DFT results

According to r2SCAN, Hf2TiO6 in Pbcn (remark: without LO-TO splitting) has a top zone-centre optical mode of 805 cm⁻¹. At the r2SCAN level, La2MgO4 in Pbcm (remark: without LO-TO splitting) shows a top zone-centre optical mode of 613 cm⁻¹. At the r2SCAN level, MgNb2O6 in P42/mnm (remark: without LO-TO splitting) shows a top zone-centre optical mode of 864 cm⁻¹. Experiment gives MgNb2O6 (Pbcn) a highest zone-centre phonon of 906.8 cm⁻¹ (powder, doped, Raman). According to r2SCAN+rVV10, Bi₂CaTe₄ in R3̄m (remark: without LO-TO splitting) has a top zone-centre optical mode of 200 cm⁻¹. At the r2SCAN+U level, TiNiLa₂O₆ in P1̄ (remark: without LO-TO splitting) shows a top zone-centre optical mode of 737 cm⁻¹. At the r2SCANh level, Zn₅Si₃P₆Te₂ in I4̄3m (remark: without LO-TO splitting) shows a top zone-centre optical mode of 465 cm⁻¹. According to r2SCAN+U, TaFe₂O₅ in P1̄ (remark: without LO-TO splitting) has a top zone-centre optical mode of 817 cm⁻¹. According to r2SCAN+D4, ordered LaScTe₀.₅Se₂.₅ in Amm2 (remark: without LO-TO splitting) has a top zone-centre optical mode of 273 cm⁻¹. According to r2SCANh, AlCuSiAs₂S in C222₁ (remark: without LO-TO splitting) has a top zone-centre optical mode of 456 cm⁻¹. According to r2SCAN, Al₂N₃H₃ in Cmc2₁ (remark: without LO-TO splitting) has a top zone-centre optical mode of 3396 cm⁻¹. At the r2SCAN0 level, RbBa₄As₃O₁₂ in P6₃ (remark: without LO-TO splitting) shows a top zone-centre optical mode of 892 cm⁻¹. According to r2SCAN, ordered CsTa₀.₄Nb₀.₆O₂F₂ in Cm (remark: without LO-TO splitting) has a top zone-centre optical mode of 949 cm⁻¹.